* trigonal Cr3ZrCN3 (space group #156): PET-OMat-S (machine-learned potential) formation enthalpy -0.44 eV atom⁻¹
* tetragonal Cd2ZnSe3 (space group #119): PBEsol formation enthalpy -0.58 eV atom⁻¹
* CsPbBr2I (space group Amm2): PET-OMAD-S+D3(BJ) (machine-learned potential) formation enthalpy -1.40 eV atom⁻¹
* hexagonal Nb2CrCo9 (space group #186): PBE formation enthalpy -0.04 eV atom⁻¹
* trigonal Pb2SnTi3O9 (space group #164): PBE (remark: doubtful: it includes the strain energy of another functional's geometry) formation enthalpy -2.42 eV atom⁻¹
* monoclinic WN (tungsten mononitride) (space group #12): PET-OMAD-S (machine-learned potential) (remark: doubtful) formation enthalpy -0.29 eV atom⁻¹ [measured: WN (phase not stated): formation enthalpy = -24 kJ/mol]
* α-GaAsO4 (space group P3121): MACE-MPA-0 (machine-learned potential) formation enthalpy -1.65 eV atom⁻¹ [measured: formation enthalpy = -240.6 kcal/mol (298 K)]
* hexagonal Ru5Rh (space group #187): PBE (remark: doubtful: it includes the strain energy of another functional's geometry) formation enthalpy 0.01 eV atom⁻¹
* CSi3 (space group P3m1): SCAN (remark: doubtful: it includes the strain energy of another functional's geometry) formation enthalpy 0.30 eV atom⁻¹
* orthorhombic NbReCo2P2 (space group #31): PET-OMat-S (machine-learned potential) formation enthalpy -0.62 eV atom⁻¹
* PbGa4Te7 (space group P-3m1): r2SCAN+D3(BJ) (remark: doubtful: it includes the strain energy of another functional's geometry) formation enthalpy -0.22 eV atom⁻¹
* CrB-type YbSi (space group #63): r²SCAN formation enthalpy -0.73 eV atom⁻¹ [measured: formation enthalpy = -102.2 kJ/mol (298 K, Knudsen effusion mass spectrometry and weight loss)]
* rhombohedral Ga3AlS6 (space group #146): MACE-MPA-0 (machine-learned potential) formation enthalpy -0.61 eV atom⁻¹
* monoclinic ZrTi5N4O6 (space group #8): PBE formation enthalpy -2.35 eV atom⁻¹
* cubic Ba2ZrTiO6 (space group #225), Fm-3m starting geometry: r2SCAN+rVV10 (remark: doubtful: it includes the strain energy of another functional's geometry) formation enthalpy -3.59 eV atom⁻¹
* TlNb4O5F (space group P4/mmm): SCAN (remark: doubtful: it includes the strain energy of another functional's geometry) formation enthalpy -2.39 eV atom⁻¹
* MgZnTe2 (space group P3m1): PBEsol formation enthalpy -0.59 eV atom⁻¹
* MgZn5O6 (space group Cm): SevenNet-l3i5 (machine-learned potential) formation enthalpy -1.64 eV atom⁻¹
* tetragonal Pb2ZrSnO6 (space group #123): PBE (remark: doubtful: it includes the strain energy of another functional's geometry) formation enthalpy -1.84 eV atom⁻¹
* Ta3TiP4 (space group Pm-3m): PET-OMat-S (machine-learned potential) formation enthalpy -0.60 eV atom⁻¹
* trigonal WTaS4 (space group #164): r²SCAN (remark: doubtful: it includes the strain energy of another functional's geometry) formation enthalpy -1.05 eV atom⁻¹
* monoclinic BaPbHf2O6 (space group #6): PBEsol formation enthalpy -3.07 eV atom⁻¹
* tetragonal RuMo2Pd (space group #123): PBE formation enthalpy 0.23 eV atom⁻¹
* tetragonal Ga4PBi2Sb (space group #121): PBE+D3 formation enthalpy -0.11 eV atom⁻¹
* tetragonal InAlO3 (space group #140): SCAN formation enthalpy -2.45 eV atom⁻¹
* rhombohedral Sn2Ge5Si (space group #160): LDA formation enthalpy 0.07 eV atom⁻¹
* hexagonal Co3Si2 (space group #187): AM05 formation enthalpy -0.44 eV atom⁻¹
* Sr2HfZrO6 (space group P4/mmm): LDA formation enthalpy -3.78 eV atom⁻¹
* TiSSe (space group P21/m): r²SCAN (remark: doubtful: it includes the strain energy of another functional's geometry) formation enthalpy -1.37 eV atom⁻¹
* ErTiFe8Co3 (space group Imm2): PBE formation enthalpy -0.11 eV atom⁻¹
* tetragonal Y2ScInN4 (space group #119): PBE formation enthalpy -1.42 eV atom⁻¹
* Ba2SnZrO6 (space group P4/mmm): r²SCAN (remark: doubtful: it includes the strain energy of another functional's geometry) formation enthalpy -3.08 eV atom⁻¹